rhombohedral BN, at 1 GPa by LDA -> cell volume per atom 8.3 Å³/atom [experimental value: BN (F-43m) at ambient pressure: volume 5.91 Å³/atom (diffraction)]
NiZrO$_{3}$ (R-3, rhombohedral), (10-10) biaxial strain, ε = +1% by HSE06 -> cell volume per atom 11.5 Å³/atom
BaTa$_{2}$S$_{6}$ (P-31m, trigonal) by HSE12s -> cell volume per atom 26.4 Å³/atom
CoGe$_{4}$ (Ccce, orthorhombic) by PBEsol -> cell volume per atom 15.8 Å³/atom
BaPd$_{2}$Zn (R-3m, rhombohedral) by BEEF-vdW -> cell volume per atom 24.4 Å³/atom
BaSrScSbO$_{6}$ (Cm, monoclinic) by r2SCAN -> cell volume per atom 13.5 Å³/atom
Ir$_{4}$Cd$_{4}$AlB (C2/m, monoclinic) by PET-OMAD-S (machine-learned potential) -> cell volume per atom 16.3 Å³/atom
CdZrNi$_{2}$ (P4/mmm, tetragonal) by HSE06 -> cell volume per atom 15.9 Å³/atom
La$_{3}$YS$_{6}$ (P3m1, trigonal), (11-20) biaxial strain, ε = -1.5% by PET-OMAD-S (machine-learned potential) -> cell volume per atom 24.9 Å³/atom
PbSn$_{4}$SeTe$_{4}$ (I4mm, tetragonal), (100) biaxial strain, ε = +3% by PBEsol -> cell volume per atom 31.9 Å³/atom
ordered Rb$_{0.5}$Cs$_{0.5}$ZnAs$_{0.5}$P$_{0.5}$ (C2/m, monoclinic) by PET-MAD-S 1.6 (machine-learned potential) -> cell volume per atom 28.2 Å³/atom
WGeSi (Fdd2, orthorhombic) by r2SCAN+rVV10 -> cell volume per atom 14.1 Å³/atom
Sc$_{3}$Pt$_{2}$Al (Immm, orthorhombic), (001) biaxial strain, ε = -1% by MACE-MPA-0 (machine-learned potential) -> cell volume per atom 19.0 Å³/atom
BaPtSi$_{3}$ (I4mm, tetragonal) by r2SCAN -> cell volume per atom 19.7 Å³/atom
LiTaIrAl (F-43m), at 12 GPa by vdW-DF3-opt1 -> cell volume per atom 13.6 Å³/atom
rock salt BaTe, at 2 GPa by r2SCAN -> cell volume per atom 41.6 Å³/atom [experimental value: BaTe (Fm-3m) at ambient pressure: volume 42.62 Å³/atom (diffraction)]
CoPtSi$_{4}$ (P4/mmm, tetragonal), at 9 GPa by BLYP -> cell volume per atom 14.6 Å³/atom
CaIr$_{2}$C$_{2}$ (Fddd, orthorhombic) by r2SCAN+SOC -> cell volume per atom 14.0 Å³/atom
ordered Cs$_{0.5}$Rb$_{2.5}$AuBr$_{2}$ (C2/m, monoclinic), (001) biaxial strain, ε = -0.5% by r2SCAN+D4 -> cell volume per atom 42.1 Å³/atom
SnPtTe4 (P2/m) by PET-OMAD-S (machine-learned potential) -> cell volume per atom 27.3 Å³/atom
Pd$_{2}$AlSn$_{3}$ (Pn-3m, cubic) by PBEsol -> cell volume per atom 20.9 Å³/atom
Hf$_{2}$TiS$_{6}$ (P-3m1, trigonal) by MACE-MPA-0+D3(BJ) (machine-learned potential) -> cell volume per atom 20.7 Å³/atom
WMoSi$_{3}$C$_{5}$ (R3m, rhombohedral) by HSE12s -> cell volume per atom 11.2 Å³/atom
rhombohedral Al$_{4}$C$_{3}$, -4.5% strain applied along the [1-100] axis by CHGNet 0.3.0 (machine-learned potential) -> cell volume per atom 11.4 Å³/atom [experimental value: unstrained Al4C3 (R-3m): volume 11.42 Å³/atom (diffraction)]